First-principles data

a learned potential, which relaxed it where DFT didn't predicts that monoclinic Sc2LiSbO6 (P2_1, No. 4) has a volume V from ML-potential-only geometry optimization of 11.18 Å³/atom, a ML-potential formation energy at its own relaxed geometry of -2.938 eV atom⁻¹ and an energy above the hull after geometry optimization with a machine-learning force field alone of 29 meV/atom. When LaWN3 (R3c) is measured, the band gap is 1.2 eV (powder). HSE06 gives monoclinic lanthanum tungsten nitride (C2/m, No. 12) a computed VBM–CBM gap of 2.82 eV.